First-principles data

Within GGA-PBEsol, zinc blende SiGe ((001) plane strained biaxially by -0.5%) is found to have a reciprocal of the direction-averaged inverse hole effective mass of 0.149 m0, a G<sub>VRH</sub> of 57.68 GPa, a Hill-averaged Young's modulus of 140.6 GPa, a total energy per atom referenced to zero strain of 0.519 meV/atom and a mean in-plane stress σ<sub>∥</sub> (positive = tensile) of -0.736 GPa. zinc-blende CdTe in F-43m was studied in r2SCAN+D4, where its electron band mass equals 0.09 m0. Experimentally, it has an electron mass of 0.11 m_e (zincblende, 300 K). Within GGA-PBEsol, delafossite copper scandium oxide in R-3m is found to have a theoretical band-gap energy of 2.2 eV. When it is measured, the optical gap is 3.88 eV (3-layer polytype, powder, UV-vis absorption spectra). Within PET-MAD-S 1.6 (machine-learned potential), TaNb<sub>2</sub>CN<sub>2</sub> in P3m1 (remark: without LO-TO splitting) is found to have an ω<sub>max</sub>(Γ) of 710 1/cm. purple plague (AuAl<sub>2</sub>) was studied in GGA-PBEsol, where its resistivity ρ at 300 K equals 6 micro-ohm cm. As measured, AuAl2 (Fm-3m) has a resistivity of 8 μΩ cm. Within HSE06@PBE, cristobalite-like boron phosphate is found to have a theoretical band-gap energy of 9.4 eV. sinoite (disilicon dinitride oxide) was studied in GLLB-SC, where its theoretical band-gap energy equals 8.0 eV. fcc silver was studied in r²SCAN, where its density of states within about 0.4 eV of the Fermi energy equals 0.279 states/eV per atom.